Calculated properties

The (110) surface of FeCo5Al4 [P4/mmm] was studied in RPBE, where its adsorption energy of H by RPBE equals -0.59 eV, its adsorption energy of CH3 by RPBE equals 0.67 eV and its adsorption energy of H less that of CH3 by RPBE equals -1.25 eV.

Within DFT (r2SCAN), a (112) slab of NiSO4 [Cmcm] is found to have a surface energy of 0.64 J/m².

Within r2SCAN+rVV10, H12O4PtHfF12 [P-1] is found to have a bulk modulus of 16 GPa.

Within DFT (r2SCAN), a (100) slab of La4GeSe3 [I4/mmm] is found to have a work function of 2.56 eV.

Within DFT (r2SCAN), D022 Ni3V is found to have a density of 8.68 g/cm³, an energy above competing phases of -47 meV/atom, a cohesive energy of 4.88 eV/atom and a states at Fermi level of 0.55 per eV per atom.

The point defect H_i in ScSeI [Pmmn] was studied in the study of a defect (r2SCAN+rVV10, against HSE06's band edges), where its defect's formation energy in mid-gap, under the growth that favours it equals 1.84 eV.

A (101) slab of BiRhCa [Pnma] was studied in r2SCAN+rVV10, where its work function equals 3.22 eV.

Ti3GeO [Cmcm] was studied in DFT (r2SCAN), where its magnetic moment equals 0.00 μB per atom.

Within r2SCANh, Sr15MgGe16O48 [Cm] is found to have a density of 6.25 g/cm³ and an energy above competing phases of 106 meV/atom.

NiCaSr [P2_1/m] was studied in r2SCAN+rVV10, where its bulk modulus equals 20 GPa.

Within r2SCAN+rVV10, Pb2Li2S3 [P-3m1] is found to have a magnetic moment of 0.00 μB per atom.

A (010) slab of Ni16GeP5 [P-1] (NM calculation) was studied in DFT (r2SCAN), where its surface energy equals 1.84 J/m².

Within the study of a defect (r2SCAN+rVV10, against HSE06's band edges), the point defect Al_i in ordered InSb0.125As0.875 [F-43m] is found to have a defect's formation energy in mid-gap, under the growth that favours it of 1.61 eV and an interstitial's formation energy in mid-gap, from its element of 1.11 eV.

ZnCd2Se3 [Cmc2_1] was studied in DFT (r2SCAN), where its computed least direct gap equals 1.24 eV. When ZnCd2Se3 (alloy, P63mc) is measured, the band gap is 1.99 eV (295 K, photoluminescence).

A (010) slab of V2CaO4 [P2_1/c] was studied in r2SCAN+U, where its adsorption energy of CO on a metal or metalloid ion equals -1.05 eV.

Within DFT (r2SCAN), Hf6C5 [C2/m] is found to have a density of 12.51 g/cm³, an energy above competing phases of -14 meV/atom, a cohesive energy of 8.02 eV/atom and a states at Fermi level of 0.21 per eV per atom.

Within r2SCAN+rVV10, IrCd7Hg8Te8Se8 [P1] is found to have a density of 7.07 g/cm³, an energy above competing phases of 129 meV/atom, a cohesive energy of 2.31 eV/atom and a states at Fermi level of 0.01 per eV per atom.

A (101) slab of BaS3 [P-42_1m] was studied in r2SCAN+rVV10, where its surface energy equals 0.51 J/m².

HgAg2GeTe2S2 [C2] was studied in hybrid DFT (HSE06), where its computed least direct gap equals 1.11 eV and its computed band gap with spin-orbit coupling equals 0.97 eV.

A (201) slab of TaSc3N4 [Cmmm] was studied in r2SCAN+rVV10, where its surface energy equals 1.75 J/m².

Within r2SCAN+U+rVV10, Ti5Ni3Li4O16 [Cm] is found to have a formation energy of -2.52 eV per atom.

Within hybrid DFT (HSE06), TiPmSbO6 [P312] is found to have a formation energy of -2.67 eV per atom.

Within an optimally tuned hybrid (PBE-based, with a spin-orbit correction), ZnK2Te2 [Ibam] is found to have a computed excess of the least direct gap over the band gap, by the optimally tuned hybrid of 0.21 eV.

Within r2SCAN+rVV10, Bi2YO4Br [P4/mmm] is found to have a magnetic moment of 0.00 μB per atom.